Simulation summary

LaPtSb (F-43m) was studied in HSE06, where its mean atomic volume equals 26.4 Å3/atom. Within PBE0, HfBaF₆ (Cmme) is found to have a total magnetic moment per atom of 0.00 μB per atom. Within RPBE, Hf2Zr3N6 (C2/m) (compare: mixture) is found to have a V0 (RPBE) of 13.01 Å3/atom and a formation energy computed using the RPBE functional of -1.439 eV atom⁻¹. Measurements on MnAs (phase not stated) find a density of 6.18 g/cm³ (hexagonal). Within r2SCAN, MnAs (P4/nmm) is found to have a crystallographic density Dx of 4.95 g cm⁻³, an energy relative to competing phases of 269 meV per atom, an atomisation energy per atom of 3.23 eV atom⁻¹ and a total DOS at the Fermi energy of 0.19 per eV per atom. Within r2SCAN, YNaB₈ (Cmmm) is found to have a mean atomic volume of 10.2 Å3/atom. SrPbS2 (P4/mmm) was studied in HSE06, where its calculated minimum vertical gap between the valence and conduction bands equals 1.34 eV. Within HSE06, Ba5Ti3O11 (Imm2) is found to have a calculated minimum vertical gap between the valence and conduction bands of 3.73 eV. Experimentally, Cu2CsCl3 (Cmcm) has a volume of 26.35 Å³/atom (diffraction). Within HSEsol, Cu₂CsCl₃ (Cmcm) is found to have a mean atomic volume of 25.9 Å3/atom. Measurements on NaCrS2 (R-3m) find an ordered moment of 2.48 μB (for Cr, powder neutron diffraction). Within r2SCAN+rVV10, O3-type NaCrS2 (R-3m) is found to have a largest site-resolved magnetic moment of 2.81 Bohr magnetons, a spontaneous magnetization of 0.50 T and an energy of the lowest non-ferromagnetic order relative to the ferromagnetic state of -0.1 meV per magnetic atom. Li2CoBr2Cl2 (Cmmm) was studied in r2SCAN+rVV10, where its crystallographic density Dx equals 3.56 g cm⁻³, its energy relative to competing phases equals 23 meV per atom and its atomisation energy per atom equals 3.43 eV atom⁻¹. BiPtGd (F4̄3m) was studied in r2SCAN, where its exothermicity of the O₂ uptake reaction equals 8.74 eV per molecule and its O₂ mass uptake (step 1) equals 3.6 %. Within PBE, Bi₂EuO₄Cl (P4/mmm) is found to have an E_f of -1.82 eV atom⁻¹.